PBEsol+U predicts that a Cr_W center in triclinic CuWO4 (1 in 4) (remark: not the ground state) has a total spin moment per cell of 4 μ_B and a maximum local spin moment of 0.679 μ_B. N12 predicts that a B_i^{0} center in BaRu2BP (space group I4mm) (25-atom cell, from the pure elements) (remark: doubtful: it includes the strain energy of another functional's geometry) has an energy of formation of 1.73 eV. HSE06 predicts that the (100) facet of Li2RaSiS4 (space group I-42m) (9.9 Å film) has a computed lowest direct bandgap of 3.613 eV. HSE12s gives the (11-20) facet of BaSrNCl (space group R3m) (11.8 Å film) an ionization potential of 2.80 eV. HSE06 predicts that the (100) facet of Y4ZnGa3 (space group Imm2) (6.0 Å film) has a workfunction of 3.10 eV. HSE06+D3(BJ) predicts that Ti3NbS8 (space group P-3m1) (remark: doubtful: it includes the strain energy of another functional's geometry) has a heat of formation of -1.45 eV/atom. HSE06 predicts that the (11-20) surface of BaMgAuAg (space group R3m) (9.5 Å film) has a computed energy band gap of 0.00 eV. PBEsol predicts that a Vac_P^{0} center (site 1 of 3) in In3P2As (space group Pmm2) (24-atom cell) (remark: doubtful) has a total spin moment per cell of 0.346 μ_B and a maximum local spin moment of 0.025 μ_B. LDA gives a neutral Al vacancy in Zn7Al (space group Fm-3m) (32-atom cell) (remark: doubtful) an electronic density of states near the Fermi level (within about 0.4 eV) of 0.334 states/eV per atom. When ZrAl3 (phase not stated) is measured, the work function is 3.31 eV (1400 K, approximate). r2SCAN predicts that the (100) facet of tetragonal ZrAl3 (8.0 Å film) has a workfunction of 4.31 eV. r²SCAN-L gives In3S4 (space group Cmmm) an electronic density of states near the Fermi level (within about 0.4 eV) of 0.142 states/eV per atom. HSE06 predicts that a H_O center in ilmenite MgTiO3 (1 in 24) has a ΔE_sub of 4.91 eV. PBEsol gives the (11-20) facet of LaPdAuIn (space group R3m) (7.1 Å film) a surface energy σ of 1.00 J m-2. PBEsol+DMFT predicts that a (100) film of Ti2In5 (about 10 Å thick, with Ga for the outermost In) has a highest long-lived on-site d-electron moment in the paramagnetic (PM) phase of 0.691 μ_B, a maximum equal-time d-shell moment of 1.788 μ_B and a quasiparticle mass enhancement of 1.452. In the lab, CdS (F-43m) shows a volume of 24.81 Å³/atom (diffraction). PBEsol predicts that zinc-blende CdS has an average volume per atom of 24.8 Å3/atom. PBEsol gives an Ag_Cu center in Mg5CuO6 (space group C2/m) (1 in 4) (remark: doubtful: a missing or small moment may come from starting with too little spin, or none) a total spin moment per cell of 2 μ_B. HSE06 gives the (11-20) surface of HfTiN2 (space group P63/mmc) (6.1 Å film) (remark: doubtful: it includes the strain energy of another functional's geometry) a surface energy σ of 2.68 J m-2. HSE06 predicts that SrTiPt2Al (space group I-4m2) has an electronic density of states near the Fermi level (within about 0.4 eV) of 0.703 states/eV per atom. r²SCAN+SOC predicts that Sc2ZrS3 (space group P63/mmc) has an electronic density of states near the Fermi level (within about 0.4 eV) of 0.441 states/eV per atom. BEEF-vdW predicts that a Nb_Sc center in Sc2ZnAl3 (space group R-3m) (1 in 8) has an electronic density of states near the Fermi level (within about 0.4 eV) of 0.657 states/eV per atom. HSE06 predicts that GeBi2S4 (space group R-3m) (remark: doubtful: it includes the strain energy of another functional's geometry) has a heat of formation of -0.26 eV/atom. r2SCAN predicts that LaCrP2O8 (space group P-3) has a maximum local spin moment of 2.555 μ_B. PBEsol gives YCo2Ga2 (space group P4/nmm) an average volume per atom of 15.5 Å3/atom. r²SCAN+rVV10 gives a Fe_Nb center in NbMoSe2Te2 (space group P-6m2) (1 in 4) (remark: doubtful: a missing or small moment may come from starting with too little spin, or none) an electronic density of states near the Fermi level (within about 0.4 eV) of 0.405 states/eV per atom.